formula & symmetry & case & functional & volume [Å³/atom] & expt. \\
\hline
wurtzite zinc selenide & - & uniaxially strained by +1% along [0001] & Stillinger-Weber (force field) & 22.9 & unstrained ZnSe (P63mc): volume = 22.39 Å³/atom (diffraction) \\
Ge1 Si5 & P3m1 & - & DFT-LDA & 19.9 & - \\
Fe1 Nb1 O6 Pb2 & Amm2 & - & DFT (PBE) & 13.4 & - \\
Ga2 Ge2 O5 & P$\bar{3}$m1 & - & rev-vdW-DF2 & 11.9 & - \\
NbP & P63/mmc & started as wurtzite & DFT (PBEsol) & 18.9 & - \\
Ge1 Hf1 N1 Zr1 & R3m & uniaxially strained by -3% along [0001] & DFT (PBEsol) & 15.2 & - \\
C4 Nb1 Ta3 & P2/c & - & AM05 & 11.0 & - \\
Hf1 N2 Ta1 & P4/mmm & - & DFT (r2SCAN) & 11.1 & - \\